Simulation summary

formula	space group	method	mean atomic volume [Å3/atom]	measured
Tl2PbO4	Pnma	HSE06 hybrid DFT	15	-
Ti3Rh5	Pbam	r2SCAN meta-GGA	14	volume = 14.24 Å³/atom (diffraction)
Ca12Bi7GaGe12O48	R-3	r²SCANh	13	-
spiroffite-type Co2Te3O8	-	DFT (PBEsol)	14	-
K3BiTe3	P213	r²SCAN+rVV10	39	volume = 39.82 Å³/atom (diffraction)
IrAl31Bi16Sb16	C2	r²SCAN+rVV10	30	-
HgZn2Te3	Cc	r²SCAN+rVV10	30	-
Mg2Pd3Au	P2_1/m	r²SCAN+rVV10	16	-